Calculated properties

SnZnNa₂O₄ (No. 1) by DFT-LDA → average electron effective mass 0.30 m₀
Ta₅CN₄ (No. 166), under 4.5 GPa pressure by revPBE → density of states N(E) averaged over approximately EF ± 0.2 eV 0.370 states/eV per atom
wurtzite CdTe (No. 186), +0.5% biaxial strain parallel to (0001) by PBE0@PBE → calculated band gap Eg 2.20 eV; vs experiment: CdTe (P63mc): band gap 1.47 eV (film, UV-Vis absorption)
Rh₄Gd₆Te₁₅ (No. 12) by PBE+U → cell volume per atom 28.4 Å3/atom
Cd₄SeTe₃ (No. 25) by DFT (PBEsol) → Hill-averaged shear modulus GH 14.50 GPa, Young's modulus (Voigt–Reuss–Hill average) 39.20 GPa, polycrystalline Poisson's ratio ν (Hill average) 0.351, polycrystalline longitudinal sound velocity 3.305 km/s, polycrystalline transverse sound velocity 1.582 km/s
Al₄Ni (No. 12), under 15 GPa pressure by DFT-LDA → calculated band gap Eg 0.00 eV
GeSnO4 (P63) by DFT (PBE) → cell volume per atom 21.2 Å3/atom
Cd₂SeTe (No. 160) by bond-order (force field) → cell volume per atom 30.7 Å3/atom
cubic perovskite PbCsBr₃, [111] axis strained uniaxially by +1.6% by r2SCAN meta-GGA (remark: doubtful: the result may have an error that comes from the set-up or the analysis) → average electron effective mass 0.23 m₀
PbAg₂GeS₄ (No. 40) by r2SCAN meta-GGA → cell volume per atom 22.8 Å3/atom
HgZnS₂ (No. 123) by DFT (PBEsol) → density of states N(E) averaged over approximately EF ± 0.2 eV 0.259 states/eV per atom, average vF 7.018 10⁵ m/s
Sc₂CO (No. 166), (0001) biaxial strain, ε∥ = +1.6%, ε⊥ = 0 by DFT (PBEsol) → density of states N(E) averaged over approximately EF ± 0.2 eV 0.077 states/eV per atom, total energy per atom referenced to zero strain 7.554 meV/atom, ⟨σ∥⟩ (tension positive) 6.602 GPa
Sn₄InPdY₂ (No. 123) by PET-OMat-S (machine-learned potential) → incompressibility 65 GPa
BiAu₂ (No. 227), under 0.5 GPa pressure by TPSS → calculated band gap Eg 0.00 eV; vs experiment: BiAu2 (Fd-3m) at ambient pressure: band gap 0 eV (a metal, no gap)
Ba2TiSnO6 (P4/mmm), -1.5% biaxial strain in the (001) plane by DFT (PBEsol) → total energy per atom referenced to zero strain 6.929 meV/atom, ⟨σ∥⟩ (tension positive) -5.460 GPa
Ni₅Pt₃PdFe₃ (No. 47) by DFT (PBEsol) → formation energy from the elements -0.10 eV/atom
ZnMgGe₂O₆ (No. 146), [11-20] axis strained uniaxially by -2.4% by DFT (PBEsol) → total energy per atom referenced to zero strain 4.973 meV/atom, stress along the uniaxial loading direction (positive for tension) -6.572 GPa
Lu2TaNbO8 (Immm), +1.2% uniaxial strain along [001] by DFT (PBEsol) (remark: doubtful) → average electron effective mass 0.95 m₀
hexagonal WN (No. 187), +1% biaxial strain parallel to (0001) by DFT-LDA → cell volume per atom 10.0 Å3/atom; vs experiment: unstrained WN (P-6m2): volume 10.23 Å³/atom (diffraction)
Ti2IrNiSi2 (Pmn21), +3% biaxial strain in the (100) plane by CHGNet 0.3.0 (machine-learned potential) → total energy per atom referenced to zero strain 8.537 meV/atom, ⟨σ∥⟩ (tension positive) 2.983 GPa
MoHfN₂ (No. 156), in the unit cell of TiMoN₂ by LAK → density of states N(E) averaged over approximately EF ± 0.2 eV 0.316 states/eV per atom, average vF 2.518 10⁵ m/s
CoPt3Ni2Cu6 (Pmm2) by DFT (PBE) → density of states N(E) averaged over approximately EF ± 0.4 eV 0.802 states/eV per atom, degree of spin polarisation around EF -22.95 %, largest on-site spin moment 1.685 μ_B
Hf₂SrBaO₆ (No. 123) by r2SCAN meta-GGA → calculated density 7.965 g/cm³, nearest-neighbor distance averaged over all atoms 2.229 angstrom, unit-cell edge length a 4.134 angstrom, lattice constant c 8.268 angstrom, average distance from the Hf site to its 6 nearest neighbors 2.067 angstrom
NiPt₃Co₂ (No. 12), (001) biaxial strain, ε∥ = -1.5%, ε⊥ = 0 by DFT (PBEsol) → net magnetic moment μ 0.86 μB/atom
In₅P₄As (No. 8) by WC (remark: doubtful: it includes the strain energy of another functional's geometry) → formation energy from the elements -0.22 eV/atom
KTiOSe (Pmm2), -0.75% biaxial strain in the (100) plane by DFT (PBE) → density of states N(E) averaged over approximately EF ± 0.2 eV 0.473 states/eV per atom, average vF 1.849 10⁵ m/s, degree of spin polarisation around EF 96.42 %, largest on-site spin moment 0.811 μ_B
VMgAsO₆ (No. 8), under 1.5 GPa pressure by DFT (PBEsol) (remark: doubtful) → reciprocal of the direction-averaged inverse hole effective mass 2.802 m₀
infinite-layer CoCaO₂ (No. 123), +1.6% strain along [100], no Poisson relaxation by BLYP+U → net magnetic moment μ 0.68 μB/atom
MgSn₂Cd₃O₆ (No. 99) by DFT-LDA (remark: doubtful) → density of states N(E) averaged over approximately EF ± 0.4 eV 0.081 states/eV per atom
karrooite (MgTi2O5) (Cmcm), -1% biaxial strain in the (100) plane by DFT (PBEsol) → cell volume per atom 11.2 Å3/atom; vs experiment: unstrained MgTi2O5 (Cmcm): volume 11.37 Å³/atom (diffraction)
SnCs₂GeBr₃Cl₃ (No. 47), -1.5% biaxial strain parallel to (001) by PET-OMAD-S+D3(BJ) (machine-learned potential) → total energy per atom referenced to zero strain 3.222 meV/atom, ⟨σ∥⟩ (tension positive) -1.127 GPa
TaAl (C2/m) by DFT (PBEsol) → density of states N(E) averaged over approximately EF ± 0.2 eV 0.547 states/eV per atom